{"compound": "monoclinic Ta2Te5Se3", "space_group": "Pm", "method": "MACE-MPA-0 (machine-learned potential)", "formation enthalpy [eV per atom]": -0.37}
{"compound": "cubic Rh5AgSe8", "space_group": "F-43m", "method": "DFT-LDA", "DOS near EF (about ±0.4 eV) [states/eV per atom]": 0.540}
{"compound": "orthorhombic CoVGe(010) surface", "space_group": "Pnma", "system": "5.5 Å thick film", "method": "r2SCAN meta-GGA", "remark": "doubtful", "vacuum work function [eV]": 4.56}
{"compound": "rhombohedral Sn2AsTe", "space_group": "R-3m", "system": "Se_Te defect, substituted fraction x = 1/7", "method": "DFT (PBEsol)", "substitutional energy [eV]": -0.22}
{"compound": "tetragonal Ti2Zr3Mg", "space_group": "P4/mmm", "method": "r2SCAN+rVV10", "DOS near EF (about ±0.4 eV) [states/eV per atom]": 1.024}
{"compound": "orthorhombic TeO2 (tellurium dioxide)", "space_group": "P212121", "system": "Ni_Te defect, Ni doping level: 12.5%", "method": "PBEsol+U", "calculated width of the largest electronic gap close to EF [eV]": 1.687, "calculated HOMO-LUMO gap [eV]": 1.687, "experiment": "undoped TeO2 (amorphous): optical gap = 3.79 eV (UV optical absorption)"}
{"compound": "tetragonal RhFeCr2N", "space_group": "P4/mmm", "method": "PBEsol+DMFT", "long-time d-shell moment in the paramagnet (maximum over sites) [Bohr magnetons]": 0.780, "largest instantaneous d-shell magnetic moment [Bohr magnetons]": 2.194}
{"compound": "monoclinic LiAs (lithium monoarsenide)", "space_group": "P21/c", "system": "neutral V_As defect (site 1 of 2), 32 atoms per supercell", "method": "DFT (PBEsol)", "average outward movement of the atoms coordinating the defect site [Å]": -0.035, "largest host-atom relaxation distance [Å]": 0.540}
{"compound": "orthorhombic CoTeO3 (cobalt tellurite)", "space_group": "Pnma", "method": "HSE06 hybrid DFT", "remark": "not the ground state", "shear modulus (VRH average) [GPa]": 53.08, "aggregate Young's modulus Y (VRH) [GPa]": 133.8, "largest single-site spin moment (m_max) [Bohr magnetons]": 2.710, "Voigt-Reuss-Hill Poisson ratio ν_VRH": 0.261, "polycrystalline longitudinal elastic wave velocity vl [km s⁻¹]": 5.049, "aggregate shear-wave velocity VS [km s⁻¹]": 2.873}
{"compound": "tetragonal IrLaMgGe2", "space_group": "I-4m2", "method": "SevenNet-0 (machine-learned potential)", "volume [Å³/atom]": 20.0}
{"compound": "BaMgZn2Ga2", "space_group": "P-3m1", "system": "(11-20) surface, 4.4 Å film", "method": "HSE06 hybrid DFT", "remark": "doubtful: it includes the strain energy of another functional's geometry", "specific surface energy [J m-2]": 0.69}
{"compound": "tetragonal NbSr2O4(100) surface", "space_group": "I4/mmm", "system": "4.0 Å thick film", "method": "PBEsol+DMFT", "calculated energy band gap [eV]": 0.00}
{"compound": "orthorhombic MnSc3C3(001) surface", "space_group": "Cmcm", "system": "7.0 Å thick film", "method": "HSE06 hybrid DFT", "remark": "doubtful: it includes the strain energy of another functional's geometry", "specific surface energy [J m-2]": 1.43}
{"compound": "tetragonal Sn4La10O3", "space_group": "I4/mmm", "system": "Bi_Sn defect (9-fold site), substituted fraction x = 1/8", "method": "r2SCAN meta-GGA", "lattice constant a [Å]": 5.007, "c-axis lattice parameter [Å]": 37.30, "average distance from the dopant site to its 9 nearest neighbors [Å]": 3.519, "change in average atomic volume [%]": 0.086}
{"compound": "ZrSe2", "space_group": "R-3m", "system": "sheet, 2 layers", "method": "r2SCAN+D3(BJ)", "cleaving energy [J m-2]": 0.33}
{"compound": "orthorhombic SnZnCa", "space_group": "Cmcm", "method": "DFT (PBEsol)", "DOS near EF (about ±0.4 eV) [states/eV per atom]": 0.266}
{"compound": "Pb7S2Se2Te3", "space_group": "C2/m", "method": "DFT (PBEsol)", "calculated width of the largest electronic gap close to EF [eV]": 0.335, "calculated HOMO-LUMO gap [eV]": 0.335}
{"compound": "zinc-blende InSb", "space_group": "F-43m", "system": "Nb substituting for In, 1 in 16", "method": "DFT (PBEsol)", "remark": "doubtful", "substitutional energy [eV]": 2.14}
{"compound": "monoclinic AgGeSiP3", "space_group": "Cm", "method": "HSE06 hybrid DFT", "remark": "doubtful", "calculated Eg (direct) [eV]": 0.402}
{"compound": "tetragonal HgCd2SSe2(100) surface", "space_group": "I-4m2", "system": "4.3 Å thick film", "method": "PBEsol+D3", "calculated Eg (direct) [eV]": 1.792}
{"compound": "tetragonal SnSrRb2Te4", "space_group": "I-42m", "method": "HSE06 hybrid DFT", "lattice constant a [Å]": 8.923, "c-axis lattice parameter [Å]": 8.077, "density [g/cm³]": 4.585, "mean nearest-neighbour distance [Å]": 3.063, "shortest interatomic contact [Å]": 2.775}
{"compound": "tetragonal PbCsCl2Br", "space_group": "P4/mbm", "method": "MACE-MPA-0 (machine-learned potential)", "volume [Å³/atom]": 38.2}
{"compound": "trigonal Al2AgAu2La(10-10) surface", "space_group": "P-3m1", "system": "11.5 Å thick film", "method": "rev-vdW-DF2", "DOS near EF (about ±0.2 eV) [states/eV per atom]": 0.624}
{"compound": "trigonal Ni7Ti5(10-10) surface", "space_group": "P-3m1", "system": "4.1 Å thick film", "method": "HSE06 hybrid DFT", "DOS near EF (about ±0.2 eV) [states/eV per atom]": 0.655}
{"compound": "Cu3SbS4", "space_group": "Fmm2", "method": "r2SCAN meta-GGA", "volume [Å³/atom]": 19.4, "experiment": "Cu3SbS4 (I-42m): volume = 19.49 Å³/atom (diffraction)"}
{"compound": "tetragonal BiSnLa6", "space_group": "P4/mmm", "method": "r2SCAN+SOC", "DOS near EF (about ±0.4 eV) [states/eV per atom]": 1.188}
{"compound": "tetragonal RhNdSi3", "space_group": "I4mm", "method": "PBEsol+DMFT", "long-time d-shell moment in the paramagnet (maximum over sites) [Bohr magnetons]": 0.000, "largest instantaneous d-shell magnetic moment [Bohr magnetons]": 1.140, "quasiparticle mass enhancement factor m*/mb": 1.013}
{"compound": "ZnHf2N", "system": "slab model of the (11-20) surface, slab thickness of about 10 Å, indexed in the ordered cell, Zn atoms nearest the surface replaced with Mg", "method": "r2SCAN meta-GGA", "calculated energy band gap [eV]": 0.00}
{"compound": "MnPt2Se6", "system": "sheet", "method": "DFT (PBEsol)", "calculated width of the largest electronic gap close to EF [eV]": 0.505, "calculated HOMO-LUMO gap [eV]": 0.505}
{"compound": "BeCd2SeTe2", "space_group": "I-4m2", "method": "PET-OMat-S (machine-learned potential)", "remark": "without LO-TO splitting", "highest optical phonon frequency at Γ [cm⁻¹]": 436}
{"compound": "MoAs2", "space_group": "C2/m", "system": "(110) surface, 12.1 Å film", "method": "HSE06 hybrid DFT", "remark": "doubtful: it includes the strain energy of another functional's geometry", "specific surface energy [J m-2]": 1.26}
{"compound": "Cu3Au-type Pt3Mn", "system": "Bi_Mn defect, substituted fraction x = 1/8", "method": "DFT (PBEsol)", "remark": "doubtful", "substitutional energy [eV]": 1.56}